Computed values

Crystal & Space group & System & Functional & Result & lab value \\
\hline
OsCo3YB4 & Pc, monoclinic & - & DFT-r2SCAN & shear modulus of elasticity 119 GPa; Young's modulus (Y) 305 GPa & - \\
Ni4MgLiB3 & C222, orthorhombic & - & DFT-r2SCAN & cell volume per atom 9.8 Å³/atom & - \\
TiCsI3 & P6_3/mmc, hexagonal & - & r2SCAN+rVV10 & largest site-resolved magnetic moment 1.55 μB; saturation magnetisation μ_0M_s 0.00 T & - \\
PtZnLu2O6 & P2_1/c, monoclinic & - & DFT-r2SCAN & cell volume per atom 11.3 Å³/atom & - \\
Mn2KSbSe & I4mm, tetragonal & - & r2SCAN+rVV10 & magnetic moment per atom 0.00 μB/atom & - \\
SnBi2Se4 & R-3m, rhombohedral & - & r2SCAN+rVV10 & bulk modulus K 37 GPa & - \\
NiY6I10 & P-1, triclinic & - & DFT-PBE & magnetic moment per atom 0.00 μB/atom & - \\
PbCa2Cl6 & P-62m, hexagonal & - & DFT-r2SCAN & high-frequency dielectric constant ε∞ (r2SCAN) 3.86 & - \\
BiRb4O3I & P3m1, trigonal & - & r2SCANh & calculated minimum direct band gap 3.85 eV; theoretical density 4.29 g cm⁻³; energy above the convex hull of competing phases 32 meV per atom & - \\
MnLiAs & P4/nmm, tetragonal & - & DFT-HSE06 & calculated band gap 1.43 eV & - \\
Mn4CaO8 & Cm, monoclinic & - & r2SCAN+U & formation energy per atom -2.20 eV per atom & - \\
PdU2Sb4 & P-4m2, tetragonal & - & r2SCAN+rVV10 & cell volume per atom 25.8 Å³/atom & - \\
CrWSi & Cmcm, orthorhombic & non-spin-polarized & DFT-r2SCAN & shear modulus of elasticity 140 GPa; Young's modulus (Y) 361 GPa & - \\
Bi2Au3K3 & C2/m, monoclinic & - & r2SCAN+rVV10 & magnetic moment per atom 0.00 μB/atom & - \\
TiCl3 & C2, monoclinic & - & r2SCAN+U+rVV10 & cell volume per atom 23.3 Å³/atom & TiCl3 (R-3): volume = 24.04 Å³/atom (diffraction) \\
EuLiS2 & R-3m, rhombohedral & - & DFT-r2SCAN & formation energy per atom -1.77 eV per atom & - \\